First-principles data

HfZr₂ (space group P6̄m2, No. 187); MACE-MPA-0 (machine-learned potential); atomic volume: 22.9 Å³/atom
CoNiPd (space group Imm2); MACE-MPA-0 (machine-learned potential); atomic volume: 12.6 Å³/atom
SrMg2Sb2O8 (space group R-3); MACE-MPA-0 (machine-learned potential); K0: 40 GPa
rock-salt HfN (space group Fm-3m); PBEsol; average DOS within approximately ±0.4 eV of the Fermi level: 0.294 states/eV per atom; Hill shear modulus: 173.6 GPa; Young's modulus (Voigt–Reuss–Hill average): 435.2 GPa; single-crystal elastic constant C11: 667.1 GPa; single-crystal elastic constant C12: 107.1 GPa; single-crystal elastic constant C44: 124.8 GPa [expt.: shear modulus = 202 GPa (cubic), Young's modulus = 464 GPa (NaCl type), C11 = 679 GPa (295 K, neutron scattering), C12 = 119 GPa (rock salt), C44 = 150 GPa (rock salt)]
Ba₂CdO₃ (space group C2/c, No. 15), using the Ba₂ZnO₃ cell parameters; TASK; computed direct gap Eg,dir: 3.606 eV
Ba₃Sn₂O₇ (space group Cmmm, No. 65); AK13; mean high-frequency relative permittivity: 3.883; zero-frequency electronic refractive index (directional average): 1.971
NaFePb₂O₆ (space group R3, No. 146); optPBE-vdW (remark: doubtful); ΔEf: -1.32 eV/atom
Cr₂FeAl (space group Pmmm, No. 47), +2.4% (001) biaxial strain, out-of-plane dimension fixed; r2SCAN (remark: without LO-TO splitting); highest optical phonon frequency at Γ: 363 1/cm
DyRu₂P₂ (space group I4/mmm, No. 139); PBEsol; lattice constant a: 4.010 angstrom; cell length c: 9.479 angstrom; D_calc: 9.296 g/cm³; avg. NN distance rNN: 2.478 angstrom
NaScAg₂Cl₆ (space group R3, No. 146), +1.5% (0001) biaxial strain, out-of-plane dimension fixed; DD-RSH-CAM; computed direct gap Eg,dir: 6.308 eV
BeMg₃Te₃S (space group Cm, No. 8); r2SCAN; mean nearest-neighbor distance dNN(Te): 2.477 angstrom; mean nearest-neighbor distance dNN(S): 2.455 angstrom
Cs3KLi2P2 (space group Pm); PBEsol; ΔEf: -0.37 eV/atom
AuRhS2 (space group R-3m); PBEsol; lowest zone-center optical phonon frequency (negative if imaginary): 84.02 1/cm
SnGe2Si5 (space group Pmm2); r²SCAN0+SOC; computed direct gap Eg,dir: 1.609 eV
Sn₅S₂Se₂Te (space group R3m, No. 160), +1.2% equibiaxial strain in (101̄0); PET-OMat-S (machine-learned potential) (remark: without LO-TO splitting); highest optical phonon frequency at Γ: 213 1/cm
ScInCdSe₃ (space group Cmcm, No. 63); r2SCAN (remark: doubtful: this method may have relaxed the cell to another structure than the given one); computed direct gap Eg,dir: 1.601 eV